HSE06@PBE gives AlGa₃N₄ in Pm, no. 6 (under +4.5% shear between [010] and [001]) a computed lowest direct band-gap energy E_dir of 3.600 eV. In the lab, AlGa3N4 (alloy, P63mc) shows a band gap of 3.95 eV (film, 106 nm, 300 K, spectroscopic ellipsometry).
GGA-PBE gives Bi₂Na₃PS₆ in P-3m1, no. 164 a computed lowest direct band-gap energy E_dir of 0.639 eV.
HSE06 predicts that Al₂GaInSb₄ in P3m1, no. 156 (ε_biax = -3% in the (0001) plane, all other strains zero) has a computed lowest direct band-gap energy E_dir of 0.817 eV.
r2SCAN+rVV10 predicts that GaIn₃SSe₃ in P3m1, no. 156 has a computed lowest direct band-gap energy E_dir of 0.927 eV.